Computed values

C40 VSi₂, +0.75% shear deformation between [112̄0] and [11̄00]; DFT (PBEsol) (remark: without LO-TO splitting); ω_max(Γ) 427 1/cm
B₂PSb (R3m), +1% axial strain in the [0001] direction; hybrid DFT (HSE06); calculated Eg (direct) 1.753 eV
LaPdZnSi₂ (I4̄m2), at the lattice parameters of LaPdZnGe₂; WC; N(E) within ~0.2 eV of EF 0.253 states/eV per atom
LaNiGa3 (I4mm); SCAN; N(E) within ~0.2 eV of EF 0.468 states/eV per atom
ordered Hf₁.₅Ti₀.₅Rh (P4mm), biaxially strained by -1.5% in the (001) plane; DFT (PBEsol); volume per atom 17 A^3/atom
YAlN2 (P3m1); DFT (r2SCAN); volume per atom 14 A^3/atom
ZrPd₂Au (I4/mmm), P = 20 GPa; DFT (PBEsol); N(E) within ~0.2 eV of EF 0.296 states/eV per atom; avg. Fermi velocity vF 6.277 10⁵ m/s
HfWSe2Te2 (P-6m2), on the lattice of VWSe2Te2; r²SCAN+rVV10; N(E) within ~0.2 eV of EF 0.601 states/eV per atom
TaAu2Cu (P4/mmm); PET-OMat-S (machine-learned potential); volume per atom 16 A^3/atom
Cu₂HgSnSe₃Te (Cm), under biaxial strain of -1.5% in the (010) plane, other dimensions fixed; DFT (r2SCAN); N(E) within ~0.2 eV of EF 0.054 states/eV per atom; energy relative to the unstrained structure 4.953 meV atom⁻¹; mean biaxial stress (tension positive) -2.100 GPa
Ca₇Be (P6̄m2); DFT (r2SCAN) (remark: doubtful: the cell and its end members may not have kept one structure); ΔE_mix vs. P63/mmc Be and P63/mmc Ca 268.9 meV atom⁻¹
HgSiSbH (P3m1); RPA@r²SCAN; E_f 0.2 eV atom⁻¹
TiCuZnIn (F-43m); SCAN (remark: doubtful: the average over energy may be far from the value at the Fermi level itself, and can even change the other way); N(E) within ~0.2 eV of EF 0.520 states/eV per atom
SrMgPdGe₂ (I4̄m2); r²SCAN+SOC; E_f -0.6 eV atom⁻¹
2H delafossite AgAlO₂; DFT-LDA (remark: doubtful: it includes the strain energy of another functional's geometry); E_f -2.3 eV atom⁻¹
YAgSe₂ (P3̄m1); hybrid DFT (HSE06); calculated Eg (direct) 2.442 eV; hole eff. mass (directional harmonic avg.) 0.333 m_e; G_VRH 15.55 GPa; Hill-averaged Young's modulus 42.78 GPa; elastic stiffness constant C11 100.6 GPa; elastic stiffness constant C12 42.03 GPa
GaAl₂P₃ (P3m1); DFT (r2SCAN); volume per atom 20 A^3/atom
Cu3Au-type NbIr₃, biaxially strained by +0.75% in the (001) plane; DFT (r2SCAN); volume per atom 15 A^3/atom [experiment: unstrained NbIr3 (Pm-3m): volume 14.72 Å³/atom (diffraction)]
ordered AuBr₀.₅I₀.₅ (P4̄2₁m), P = 2 GPa; HSE06+D3(BJ); calculated Eg (direct) 2.427 eV
InGa₆As₅Sb₂ (Imm2), biaxially strained by -1% in the (001) plane; DFT (r2SCAN); calculated Eg (direct) 0.159 eV
AgCuZnGeS₄ (I4̄); PET-MAD-S 1.6 (machine-learned potential) (remark: without LO-TO splitting); ω_max(Γ) 349 1/cm
KNbS₂ (P6̄m2); HSE03; calculated energy gap 1.2 eV
Tl₃VSeS₃ (R3m); PET-OMat-S (machine-learned potential); polycrystalline shear wave velocity 1.027 km/s; ΘD (elastic) 111.8 K
hexagonal CdSe, biaxially strained by -2% in the (101̄0) plane; DFT-LDA; energy relative to the unstrained structure 5.143 meV atom⁻¹; mean biaxial stress (tension positive) -1.486 GPa
Ag₂Au₃Zn (P4/mmm); hybrid DFT (HSE06); elastic stiffness constant C33 130.7 GPa; elastic stiffness constant C44 43.10 GPa; Hill-averaged Poisson ratio 0.396; polycrystalline P-wave velocity 3.278 km/s; polycrystalline shear wave velocity 1.360 km/s; ΘD (elastic) 178.1 K
HfNi₂As₂ (P3̄m1); PET-OMat-S (machine-learned potential); bulk modulus B 138 GPa
BSF (Amm2); rVV10; wavenumber of the lowest-lying optical phonon at the Brillouin zone centre (negative if imaginary) 92.75 1/cm
MoN (P6₃/mmc), P = 1.5 GPa; DFT (r2SCAN); a-axis length 2.842 Å; unit cell dimension c 11.38 Å; ρ 9.178 g/cm^3; avg. NN distance rNN 2.153 Å; shortest center-to-vertex distance in the N coordination polyhedron 2.135 Å; longest N bond length in the first coordination shell 2.208 Å [experiment: MoN (hexagonal) at ambient pressure: density 9.18 g/cm³ (theoretical density)]
ZrWS3Te (P3m1); hybrid DFT (HSE06) (remark: doubtful: it includes the strain energy of another functional's geometry); E_f -0.8 eV atom⁻¹
TaRu₃ (P6₃/mmc); DFT (PBEsol); N(E) within ~0.2 eV of EF 1.248 states/eV per atom
Cs₃HF₂ (P3̄m1); PET-MAD-S 1.6 (machine-learned potential); wavenumber of the lowest-lying optical phonon at the Brillouin zone centre (negative if imaginary) 40.86 1/cm
KMgAgTe₂ (I4̄m2); PET-OMAD-S+D3(BJ) (machine-learned potential); elastic stiffness constant C44 7.21 GPa; Hill-averaged Poisson ratio 0.325; polycrystalline P-wave velocity 3.028 km/s; polycrystalline shear wave velocity 1.540 km/s; ΘD (elastic) 170.3 K